crystal; symmetry; functional; mean atomic volume [Å^3/atom]; observed
Y2GeI2; R-3m; r2SCAN+rVV10; 32.4; -
Zr3Se4; Cmmm; PBEsol; 21.5; -
SnIrAs; P21/c; HSE06; 19.0; -
CaAu; Cmcm; r2SCAN+rVV10; 24.8; -
RbBiI4O12; Cc; r2SCAN+rVV10; 16.2; -
LaTlO2; R-3m; HSE06; 19.4; -
Li2B2O5; P21212; r2SCAN+rVV10; 8.3; -
Bi2CsBr7; P-1; r2SCAN+rVV10; 35.8; -
Sr2Pt; Fm-3m; PBEsol; 31.9; -
InRbS2; I-42d; r2SCAN+rVV10; 29.4; InRbS2 (C2/c): volume 29.33 Å³/atom (diffraction)
cubic perovskite strontium lithium hydride; -; r2SCAN+rVV10; 10.8; -
AlTaO4; P2/c; PBEsol; 10.0; AlTaO4 (C2/m): volume 11.73 Å³/atom (diffraction)
sodium orthovanadate (Na3VO4); R3c; r2SCAN; 13.1; -
LiHF2; Pnnm; HSE06; 8.1; -
Be4Mg2La5Si6; Pmmm; r2SCAN; 20.8; -
Ca6CBi2O; Fm-3m; r2SCAN+rVV10; 23.6; -